Computed values

| Formula | Symmetry | Functional | Result | expt. |
|---|---|---|---|---|
| NiAs-type FeSb(11-22) surface | - | DFT (r2SCAN) | specific surface energy 0.65 J m⁻² | - |
| Ga3 Sb3 Ti10(113) surface | Fmm2 | DFT (r2SCAN) | specific surface energy 1.73 J m⁻² | - |
| Sr3Ga3NbSi2O14 | P321 | DFT (r2SCAN) | formation enthalpy -2.89 eV/atom | - |
| Cu1 O12 Ru3 | R3c | r²SCAN+U | formation enthalpy -0.78 eV/atom | - |
| Al2 B6 Fe21 | Fm-3m | DFT (r2SCAN) | maximum magnetic moment on an individual atom 3.05 μB; μ_0M 1.91 T; abs((N_↑ − N_↓)/(N_↑ + N_↓)) at E_F 28 %; lowest energy among non-FM spin configurations, referenced to FM 47 meV per magnetic atom | - |
| kesterite Ag₂ZnSnTe₄ | - | r²SCAN+rVV10 | formation enthalpy -0.23 eV/atom | - |
| Bi2 Mn1 Y6 | P-62m | DFT (r2SCAN) | V/N 29.3 Å³/atom | - |
| C1 Ga2 V3 | P4₁32 | DFT (r2SCAN) | magnetization M 0.00 Bohr magnetons per atom | - |
| O3 S1 Zn4 | I-42m | derived from G0W0@HSE06 | E_g(G0W0) − E_g(HSE06) 0.74 eV | - |
| Ca1 Mg2 Sb2 | P-3m1 | AFQMC on cohesion (with the RPA's size correction) | auxiliary-field QMC cohesive energy E_coh 3.03 eV/atom; fraction of the cohesive energy due to electron correlation 43 % | - |
| K2 Mn2 O9 Si3 | Pc | DFT (r2SCAN) | V/N 14.0 Å³/atom | - |
| wurtzite-derived BeSiN₂ | - | hybrid DFT (HSE06) | V/N 8.3 Å³/atom | volume 8.36 Å³/atom (diffraction) |